W₃MoS₈ in P6̄m2, No. 187, uniaxial strain ε = +1% along [11̄00] by PBE+D3(BJ) → lattice parameter along the a axis 3.175 Å, lattice parameter c 24.23 Å, theoretical density 7.141 g/cc, ⟨d_NN⟩ 2.405 Å, minimum first-shell distance around S 2.400 Å, distance from S to its farthest first-shell neighbor 2.415 Å
NiCu3Al3 in Cm, -1.5% uniaxial strain along [010] by DFT (PBEsol) → lattice parameter along the a axis 8.736 Å, b 3.052 Å, lattice parameter c 6.511 Å, theoretical density 6.329 g/cc, ⟨d_NN⟩ 2.478 Å, minimum first-shell distance around Ni 2.458 Å
Sc₂AlGa₃As₆ in Cm, No. 8, at 1.5 GPa by DFT (PBE) → lattice parameter along the a axis 11.98 Å, b 5.302 Å, lattice parameter c 7.855 Å, theoretical density 5.282 g/cc, ⟨d_NN⟩ 2.545 Å, average of the 5 shortest interatomic distances from the As site 2.668 Å
murashkoite (iron monophosphide), -1% equibiaxial strain in (010) by DFT (PBE) → lattice parameter along the a axis 5.107 Å, b 3.077 Å, lattice parameter c 5.713 Å, theoretical density 6.422 g/cc, ⟨d_NN⟩ 2.215 Å, minimum first-shell distance around P 2.215 Å; vs measured: FeP (Pnma): a = 5.099, b = 3.251, c = 5.695 Å (diffraction, on the paper's own axes); unstrained FeP (MnP type, Pnma): density = 6.07 g/cm³ (298 K)
Ba₃SnNb₂O₉ in P3̄m1, No. 164 by DFT (PBEsol) → lattice parameter along the a axis 5.886 Å, lattice parameter c 7.636 Å, theoretical density 6.237 g/cc, ⟨d_NN⟩ 2.170 Å, minimum first-shell distance around O 1.904 Å, distance from O to its farthest first-shell neighbor 2.117 Å
zirconium titanate (ZrTiO₄) in P2/c, No. 13, +2% equibiaxial strain in (010) by DFT (PBEsol) → lattice parameter along the a axis 5.586 Å, b 5.362 Å, lattice parameter c 5.876 Å, theoretical density 4.333 g/cc, ⟨d_NN⟩ 1.951 Å, minimum first-shell distance around Zr 2.054 Å; vs measured: unstrained ZrTiO4 (orthorhombic, Pbcn): density = 5.15 g/cm³ (theoretical density from unit cell)
YInAlN₃ in P2₁, No. 4 by DFT (PBEsol) → lattice parameter along the a axis 6.048 Å, b 5.330 Å, lattice parameter c 6.057 Å, theoretical density 5.340 g/cc, ⟨d_NN⟩ 1.997 Å, lattice angle β of the conventional cell 119.7 deg
PdTaNbS₆, ultrathin sheet by DFT (PBE) → lattice parameter along the a axis 3.282 Å, b 18.28 Å, ⟨d_NN⟩ 2.414 Å, thickness d from the bottommost to the topmost atom 3.659 Å
CaCdZnO₃ in P3m1, No. 156, -3% equibiaxial strain in (0001) by DFT (PBEsol) → lattice parameter along the a axis 3.407 Å, lattice parameter c 17.40 Å, theoretical density 5.046 g/cc, ⟨d_NN⟩ 2.065 Å, minimum first-shell distance around Ca 2.144 Å, distance from Ca to its farthest first-shell neighbor 2.245 Å
BiVSe₄ in P6̄m2, No. 187, +0.5% equibiaxial strain in (0001) by PBE+D3(BJ) → lattice parameter along the a axis 3.518 Å, lattice parameter c 12.94 Å, theoretical density 6.893 g/cc, ⟨d_NN⟩ 2.716 Å, minimum first-shell distance around Se 2.545 Å, distance from Se to its farthest first-shell neighbor 2.887 Å
TaNbCN in Cm, No. 8 by DFT (PBE) → lattice parameter along the a axis 7.743 Å, b 3.006 Å, lattice parameter c 5.204 Å, theoretical density 11.08 g/cc, ⟨d_NN⟩ 2.232 Å, lattice angle β of the conventional cell 132.1 deg
BiSbI₆, ultrathin sheet by DFT (PBEsol) → lattice parameter along the a axis 7.508 Å, ⟨d_NN⟩ 3.022 Å, thickness d from the bottommost to the topmost atom 3.573 Å
SnSiSe4 in C2, +1% biaxial strain in the (001) plane by DFT (PBEsol) → lattice parameter along the a axis 5.844 Å, b 11.87 Å, lattice parameter c 10.77 Å, theoretical density 4.130 g/cc, ⟨d_NN⟩ 2.356 Å, minimum first-shell distance around Si 2.271 Å
Sc₂InGaO₆ in P3̄m1, No. 164 by DFT (LDA) → lattice parameter along the a axis 3.340 Å, lattice parameter c 12.27 Å, theoretical density 5.191 g/cc, ⟨d_NN⟩ 2.044 Å
Lu4ScGaAl2O12 in R3, +1.2% uniaxial strain along [1-100] by DFT (PBEsol) → lattice parameter along the a axis 5.360 Å, lattice parameter c 27.92 Å, theoretical density 7.671 g/cc, ⟨d_NN⟩ 1.999 Å, minimum first-shell distance around O 1.929 Å, distance from O to its farthest first-shell neighbor 2.315 Å
NbMoO₅ in Amm2, No. 38 by DFT (PBEsol) → lattice parameter along the a axis 3.795 Å, b 3.831 Å, lattice parameter c 12.88 Å, theoretical density 4.770 g/cc, ⟨d_NN⟩ 1.896 Å, minimum first-shell distance around Nb 1.818 Å